Simulation summary

Crystal & Space group & System & Method & Result & experiment \\
\hline
As3 Ga2 In1 & P1 & - & LDA & calculated E$_{LUMO}$ − E$_{HOMO}$ 0.080 eV & - \\
ZrNCl & R-3m & sheet, 2 layers & PBE+D3(BJ) & E$_{vac}$ − E$_{VBM}$ 6.59 eV & - \\
Cd1 Te1 & - & - & Stillinger-Weber (force field) & cell volume per atom 34.0 A^3/atom & volume 34.01 Å³/atom (diffraction) \\
ordered Sn$_{0.5}$Si$_{0.5}$O$_2$ & Cmmm & +1.5% biaxial strain in the (001) plane, {001} in the parent tetragonal cell & PBEsol & unit-cell edge length a 6.370 Å; lattice constant b 6.533 Å; c 2.929 Å & - \\
Hf2 Se3 Te3 Zr1 & P3m1 & neutral vacancy on the Hf sublattice (VHf) (site 2 of 2), 36-atom simulation cell, with respect to the elemental phases & PBE+D3(BJ) & defect formation energy 4.68 eV & - \\
Cu2AlGaS4 & I-4 & - & HSE06 & calculated electronic band gap 2.43 eV & - \\
Br2 Ca2 Cu1 O2 & I4/mmm & sheet, layer count 3 & PBE+D3(BJ) & calculated electronic band gap 0.00 eV & - \\
C1 Ta2 & - & (11-20) film, film thickness ~8 Å & r2SCAN & D(E) averaged from about 0.2 eV below to about 0.2 eV above E$_F$ 0.764 states/eV per atom & - \\